Computed values

## Mg4VO5 [I4/m], (001) surface, 4.2 Å film
DFT-PBEsol results
remark: not the ground state
calculated band gap: 0.0 eV

## ordered Zr₀.₅Ti₀.₅O₂(001) slab [No. 4], 5.1 Å thick film
DFT-PBEsol results
calculated smallest direct gap: 2.845 eV
measured: bulk Zr0.5Ti0.5O2 (alloy, Pbcn): band gap = 3.65 eV (diffuse reflectance at room temperature)

## Au₄CuGa, thin film exposing the (010) face, film thickness ca. 11 Å, Miller indices {001} in the underlying tetragonal lattice, Pd substitution at the outermost Au positions
DFT-HSE06 results
calculated band gap: 0.0 eV

## In2AlAs3 [Imm2]
PET-OMat-S (machine-learned potential) results
volume: 27 Å³/atom

## Zr4VMo5Ir2 [Amm2]
PET-OMAD-S (machine-learned potential) results
energy of formation: -0.4 eV/atom

## ScBr3, sheet
DFT-PBEsol results
calculated widest gap near the Fermi level: 3.073 eV
calculated gap between filled and empty levels: 3.073 eV

## Ni₂SnSb, thin film exposing the (010) face, slab thickness of about 10 Å, indexed in the ordered cell, Sn atoms nearest the surface replaced with Ge
HISS results
density of states within about 0.2 eV of the Fermi level: 0.351 states/eV per atom

## Y₂Ir₃PdGa₄ [No. 115], neutral Ga-site vacancy (site 1 of 3), supercell of 30 atoms
r2SCAN+SOC results
density of states within about 0.4 eV of the Fermi level: 0.472 states/eV per atom

## InSn₂Br₅ [No. 69], Pb incorporated on the In sublattice, 1 in every 4 substituted
r2SCAN0 results
calculated gap between filled and empty levels: 0.000 eV
largest spin moment on one atom: 0.073 μB

## AgCuSb [P4/nmm], (001) surface, 12.6 Å film
DFT-PBEsol results
work function: 4.5 eV

## TiSnPtSe₆ [No. 149], nanosheet, 2-layer-thick film
DFT-HSE06 results
electron affinity: 5.1 eV

## SrBeAsH [No. 129], neutral Sr-site vacancy, 32-atom simulation cell, with respect to the elemental phases
DFT-r2SCAN results
defect formation energy: 5.6 eV

## SnPtO₄(010) slab [No. 65], 9.9 Å thick film
DFT-HSE06 results
calculated band gap: 0.3 eV

## ordered MnAl₂.₅Ga₀.₅ [No. 58]
MVS results
net moment: 0.2 μB/atom

## CaPtSi [No. 198]
rev-vdW-DF2 results
density of states within about 0.4 eV of the Fermi level: 0.290 states/eV per atom

## Ti4Co3IrRh4 [P2/c]
MACE-MPA-0 (machine-learned potential) results
volume: 14 Å³/atom

## Co₂CuSn₄(101̄1) slab [No. 166], 7.0 Å thick film
vdW-DF-C09 results
work function: 4.3 eV

## SnSSe [No. 49]
MN15-L results
calculated band gap: 2.2 eV
measured: SnSSe (alloy, P-3m1): band gap = 1.59 eV (nanostructure, diffuse reflectance)

## Mg₂YNi(001) slab [No. 63], 12.3 Å thick film
DFT-r2SCAN results
mean distance to the nearest neighbour: 2.722 Å
distance between the film's outermost nuclei: 11.29 Å
shortest distance between two atoms: 2.612 Å

## HgZn4Se2S2Te [Pm]
DFT-r2SCAN results
energy of formation: -0.7 eV/atom

## Sc₄NiCu₂Ga(112̄0) slab [No. 166], 11.4 Å thick film
r2SCAN-L results
density of states within about 0.2 eV of the Fermi level: 0.809 states/eV per atom

## Cd₂HgSSe₂(010) slab [No. 36], 7.4 Å thick film
DFT-HSE06 results
mean distance to the nearest neighbour: 2.526 Å
distance between the film's outermost nuclei: 5.572 Å
shortest distance between two atoms: 2.415 Å

## GaAl₅ [No. 187], Cu incorporated on the Ga sublattice, 1 in every 4 substituted
DFT-r2SCAN results
lattice constant a: 2.815 Å
lattice constant c: 13.92 Å
mean distance from the doped site to its 12 nearest neighbours: 2.795 Å
change in volume per atom: -1.856 %

## Sc₄Al₃N₇ [No. 8], neutral Al-site vacancy (site 1 of 3), supercell of 42 atoms
vdW-DF-cx results
remark: doubtful
net spin moment of the cell: 1.092 μB

## Ni₄AlGe [No. 26], Tl incorporated on the Al sublattice, 1 in every 4 substituted
HISS results
density of states within about 0.4 eV of the Fermi level: 0.256 states/eV per atom

## Cu₃AsSe₄ [No. 121], Cl incorporated on the Se sublattice, 1 in every 16 substituted
DFT-r2SCAN results
density of states within about 0.4 eV of the Fermi level: 0.382 states/eV per atom

## Mg₃Pb₃P₂TeO₁₄ [No. 150]
DFT-HSE06 results
calculated widest gap near the Fermi level: 4.773 eV
calculated gap between filled and empty levels: 4.773 eV
measured: band gap = 4.96 eV (trigonal)

## Zr₅AlPb₂ [No. 15], Ge incorporated on the Al sublattice, 1 in every 4 substituted
DFT-HSE06 results
substitution energy: -1.0 eV

## La₃Pt₉AlB₂ [No. 164]
r2SCAN+SOC results
density of states within about 0.4 eV of the Fermi level: 0.306 states/eV per atom

## Ni₂Pd₂Au₃In₂ [No. 8]
MACE-MPA-0 (machine-learned potential) results
bulk modulus: 125 GPa

## PbSnS₂ [No. 156], neutral Pb-site vacancy, supercell of 36 atoms
DFT (LDA) results
density of states within about 0.4 eV of the Fermi level: 0.224 states/eV per atom

## rock-salt GaP [No. 225], neutral Li interstitial, supercell of 32 atoms
DFT-PBEsol results
density of states within about 0.4 eV of the Fermi level: 0.415 states/eV per atom